Cd6HgTe7 [R3m]
functional: PET-OMAD-S (machine-learned potential)
mean atomic volume: 34 Å³ per atom

CdZn3O4 [#1]
functional: WC
mean atomic volume: 13 Å³ per atom

CsCl-type LiAg [#221]
functional: LDA
mean atomic volume: 14 Å³ per atom
observed: volume 15.90 Å³/atom (diffraction)

Ga7P3Sb4 [R3m]
functional: PET-MAD-S 1.6+D3(BJ) (machine-learned potential)
mean atomic volume: 25 Å³ per atom

YGe2NbO8 [#82], -2% uniaxial strain along [100]
functional: SevenNet-l3i5 (machine-learned potential)
mean atomic volume: 11 Å³ per atom

Si3As4 [#220]
functional: PBE+D3(BJ)
mean atomic volume: 20 Å³ per atom

stannite-type Cu2ZnSnS4, +0.8% biaxial strain in the (001) plane
functional: PBE
mean atomic volume: 21 Å³ per atom
observed: unstrained Cu2ZnSnS4 (I-4): volume 20.02 Å³/atom (293 K, diffraction)

Co2AgTi [#187]
functional: SevenNet-0 (machine-learned potential)
mean atomic volume: 14 Å³ per atom

Hg2Zn2S3Se [P3m1]
functional: SevenNet-0 (machine-learned potential)
mean atomic volume: 24 Å³ per atom

Hf2TiVN4 [#99], -1.2% uniaxial strain along [100]
functional: r²SCAN
mean atomic volume: 10 Å³ per atom

WMo3S8 [#8], +1% uniaxial strain along [001]
functional: GFN1-xTB (tight binding)
remark: doubtful: it relaxed to a cell whose proportions differ from the given one's by over 8%
mean atomic volume: 18 Å³ per atom

Co2Au [#194], at 6 GPa
functional: SevenNet-l3i5 (machine-learned potential)
mean atomic volume: 13 Å³ per atom

SnGeO4 [#65]
functional: PET-OMat-S (machine-learned potential)
mean atomic volume: 11 Å³ per atom

AlNbCSi [R3m]
functional: r²SCAN
mean atomic volume: 13 Å³ per atom

SiC2 [#164], -0.5% biaxial strain in the (0001) plane
functional: r²SCAN
mean atomic volume: 9 Å³ per atom

MnP-type NiSi
functional: PET-OMAD-S (machine-learned potential)
mean atomic volume: 12 Å³ per atom
observed: volume 12.09 Å³/atom (diffraction)